BiMg8Sn2 [C2/m] | DFT-r2SCAN | permittivity at 633 nm (ε1) -15 | permittivity at 633 nm (ε2) 31
Al2LaZn2 [P4/nmm] | DFT-r2SCAN | volume 19.9 Å³/atom; vs measured: Al2LaZn2 (I4/mmm): volume 20.29 Å³/atom (diffraction)